## NaCl-type CsBr(001) surface, d_slab = 3.6 Å
revPBE+D3(BJ) results
IP: 5.40 eV
measured: CsBr (Pm-3m): ionisation energy = 7.29 eV (photoelectric threshold)

## Sr2NCl (R-3m), at a (0001) biaxial strain of +1%
HSE06@PBE results
theoretical widest gap in the density of states around E_F: 3.020 eV
theoretical electronic gap between occupied and empty levels: 3.020 eV

## ordered Sc0.4In0.2Al0.4N (R-3m), Al(In)×, periodic cell with 40 atoms
DFT-r2SCAN results
average outward displacement of the defect's nearest neighbors: -0.127 angstrom
maximum host-atom displacement: 0.128 angstrom

## WZ AlAs(10-10) surface, d_slab = 17.4 Å
HSE06@PBE results
theoretical minimum direct energy gap: 2.362 eV
measured: bulk AlAs (cubic, F-43m): smallest direct gap = 2.95 eV

## Li2CaGeO4(100) surface (I-42m), d_slab = 12.8 Å
DFT-PBE results
IP: 6.99 eV

## Sc2TiSiO7 (Cm), V(O)× (site 4 of 5), 33-atom supercell, elemental reference states
DFT-r2SCAN results
remark: doubtful: it includes the strain energy of another functional's geometry
formation energy E_f: 6.42 eV

## In2GaTe4 (P3m1), nanosheet, 2 monolayers
DFT (LDA) results
remark: doubtful
work function: 4.04 eV

## CSi4 (C2/m), P(Si) (site 1 of 4), 6.25% P substitution
DFT-PBE results
DOS within ~0.4 eV of E_F: 0.259 states/eV per atom

## zinc-blende CdTe(110) surface, d_slab = 7.0 Å
revPBE results
IP: 5.18 eV
measured: ionisation energy = 5.8 eV ((110) face)

## orthorhombic Ti3Sn(001) surface, d_slab = 4.7 Å
MACE-MPA-0 (machine-learned potential) results
γ_surf: 1.47 J m⁻²

## NaBi(110) surface (P4/mmm), d_slab = 7.3 Å
DFT-PBE results
γ_surf: 0.39 J m⁻²

## CoVP2 (P63/mmc)
MACE-MPA-0 (machine-learned potential) results
lowest Γ-point phonon frequency excluding acoustic modes (imaginary reported as negative): 132.1 cm⁻¹

## ordered ScIn0.5Al0.5O3 (R3)
DFT (LDA) results
theoretical widest gap in the density of states around E_F: 3.786 eV
theoretical electronic gap between occupied and empty levels: 3.786 eV

## ordered Sr0.5Ca0.5Te(110) surface (P4/mmm), d_slab = 12.9 Å
MACE-MPA-0 (machine-learned potential) results
γ_surf: 0.29 J m⁻²

## CuPt-ordered Ga2AsSb (R3m), (11-20) surface, 10.4 Å film
DFT-PBEsol results
γ_surf: 0.56 J m⁻²

## ferroelectric LiNbO3 (R3c)
HSE06@PBE results
theoretical band gap: 5.46 eV
measured: optical gap = 3.94 eV (ferroelectric, congruent, UV-VIS absorption)